Calculated properties

Na2CaMnP2O8 (space group P-3m1) by HSE06 → theoretical band gap 5.25 eV
Li$_6$PS$_5$Cl (space group F$\bar{4}$3m) by r2SCAN → theoretical band gap 2.67 eV; vs measured: band gap 3.88 eV (powder, UV-vis diffuse reflectance)
GaAs$_5$Se$_6$Te$_3$ (space group P3m1), +3% biaxial (0001) strain at constant perpendicular cell length by GW (G0W0 from HSE06) (remark: doubtful: the result may have an error that comes from the set-up or the analysis) → theoretical band gap 0.72 eV
MgCu$_2$SiS$_4$ (space group I$\bar{4}$2m) by r2SCAN → theoretical band gap 2.08 eV; vs measured: MgCu2SiS4 (Pmn21): band gap 3.2 eV (powder, UV/Vis/NIR diffuse reflectance)